BaZrPb2Se7 [Imma], at 3 GPa by SevenNet-l3i5 (machine-learned potential) => V/N 30 Å3/atom
HfCo6Ge6 [P6/mmm], +1% uniaxial strain along [11-20] by PBEsol => V/N 13 Å3/atom
W2Ti2Si3Ge [Pm] by PBE => V/N 15 Å3/atom
TiMo2Ni9 [R3m] by PET-OMat-S (machine-learned potential) => V/N 12 Å3/atom
zinc tin nitride (ZnSnN2) [R3m], at 9 GPa by PBEsol => V/N 13 Å3/atom
Ge2BiSb3Te8 [Cm], -3% uniaxial strain along [010] by PBEsol => V/N 29 Å3/atom
full-Heusler CrCo2Si by PBEsol => V/N 11 Å3/atom
Sr2LaNbO6 [Amm2] by MACE-MPA-0 (machine-learned potential) => V/N 18 Å3/atom
InGa2Sb3 [Imm2], -1% biaxial strain in the (001) plane by PBE+D3(BJ) => V/N 31 Å3/atom
alpha-Sr2VO4 [I4/mmm], +1.5% biaxial strain in the (110) plane by PBEsol => V/N 13 Å3/atom; vs measured: unstrained Sr2VO4 (I4/mmm): volume 13.22 Å³/atom (diffraction)
B1 silver(I) chloride, -2% biaxial strain in the (111) plane by MACE-MPA-0 (machine-learned potential) => V/N 22 Å3/atom; vs measured: unstrained AgCl (Fm-3m): volume 21.33 Å³/atom (diffraction)
W3O5Se4 [Amm2], at 1 GPa by rev-vdW-DF2 => V/N 22 Å3/atom
Zn [R-3m] by PBEsol+D3(BJ) => V/N 13 Å3/atom; vs measured: Zn (P63/mmc): volume 15.21 Å³/atom (diffraction)
Ga2AlNAs2 [I-4m2] by PET-OMAD-S (machine-learned potential) => V/N 18 Å3/atom
Ir2Si3 [P-3m1] by SevenNet-l3i5 (machine-learned potential) => V/N 15 Å3/atom
InGa2Al2Sb5 [R3m], -2% biaxial strain in the (0001) plane by PBE => V/N 30 Å3/atom
Li6NbAsO8 [P2], +2% uniaxial strain along [010] by PET-MAD-S 1.6+D3(BJ) (machine-learned potential) => V/N 9 Å3/atom
NaNbF3 [Pm-3m], at 12 GPa by vdW-DF-cx => V/N 14 Å3/atom
PdPtCo2O4 [C2/m], +3% biaxial strain in the (100) plane by PET-OMAD-S (machine-learned potential) => V/N 11 Å3/atom
BaTmCo4O7 [Cc] by PBE+U => V/N 14 Å3/atom
SnReSe2Te2 [Pm] by r²SCAN+rVV10 => V/N 26 Å3/atom
ordered CuGa0.25Al1.75 [R3m] by MACE-MPA-0 (machine-learned potential) => V/N 16 Å3/atom
NbWMo5 [Fmm2], -0.8% uniaxial strain along [001] by PBEsol => V/N 16 Å3/atom
K2Sb2Co2O7 [C2/m] by PBE+U => V/N 19 Å3/atom
2H-aluminium phosphide by LDA => V/N 20 Å3/atom
alpha-BaSnP2O8, +1.6% uniaxial strain along [001] by r²SCAN+D3(BJ)-ATM => V/N 14 Å3/atom; vs measured: unstrained BaSnP2O8 (C2/m): volume 14.13 Å³/atom (293 K, diffraction)
ZrNbF6 [Fm-3m], +1.5% biaxial strain in the (001) plane by PET-OMat-S (machine-learned potential) => V/N 20 Å3/atom
niobium phosphide (NbP) [I41md] by PBE => V/N 16 Å3/atom
TaNbO5 [C2/m] by PET-OMat-S (machine-learned potential) => V/N 14 Å3/atom
cubic zirconium dihydride by CHGNet 0.3.0 (machine-learned potential) => V/N 9 Å3/atom; vs measured: ZrH2 (I4/mmm): volume 9.09 Å³/atom (diffraction)
ScAlN2 [R-3m], +2% uniaxial strain along [11-20] by PBEsol => V/N 10 Å3/atom
GaAlAsBi [I212121], -1% biaxial strain in the (001) plane by r²SCAN => V/N 27 Å3/atom